DFT results

In6Ga [Pbcm] was studied in r2SCAN, from the optical spectrum, where its plasma energy of the free electrons equals 5.69 eV. MgCuSn intermetallic [Pnma] was studied in r2SCAN, from the optical spectrum, where its plasma energy of the free electrons equals 5.79 eV. bismuth telluride (Bi7Te) [Pnnm] (wavelength: 633, thickness: 10) was studied in r2SCAN+rVV10, from the optical spectrum, where its plasma energy of the free electrons equals 1.33 eV. Within r2SCAN, from the optical spectrum, NiPt3Si4 [P21/m] is found to have a plasma energy of the free electrons of 4.41 eV. tantalum diselenide [R-3m] was studied in r2SCAN, from the optical spectrum, where its plasma energy of the free electrons equals 4.39 eV. Experiment gives TaSe2 (P63/mmc) a plasma energy of 0.746 eV (single crystal, along c, polarised reflectivity). Within r2SCAN+rVV10, from the optical spectrum, copper cobalt indium sulfide (Cu11CoIn4S16) [P-4m2] is found to have a plasma energy of the free electrons of 1.90 eV. Within r2SCAN, from the optical spectrum, Ti2Ni2Sn intermetallic [P4_2/mnm] is found to have a plasma energy of the free electrons of 1.95 eV. Zr5C3As2 [R-3m] was studied in r2SCAN, from the optical spectrum, where its plasma energy of the free electrons equals 3.98 eV. Within r2SCAN, from the optical spectrum, IrTe2 [C2/m] is found to have a plasma energy of the free electrons of 1.53 eV. When IrTe2 (P-3m1) is measured, the plasma energy is 4.84 eV (single crystal, in the basal plane, 300 K, reflectance). Within r2SCAN, from the optical spectrum, NaAl4W3Re4O27 [Pmc2_1] (wavelength: 633, thickness: 10) is found to have a plasma energy of the free electrons of 2.95 eV. Within r2SCAN+D4, from the optical spectrum, lithium zirconium telluride (LiZrTe2) [P-3m1] is found to have a plasma energy of the free electrons of 3.68 eV. Ho5Al4 intermetallic [P6_3/mcm] was studied in r2SCAN, from the optical spectrum, where its plasma energy of the free electrons equals 1.90 eV.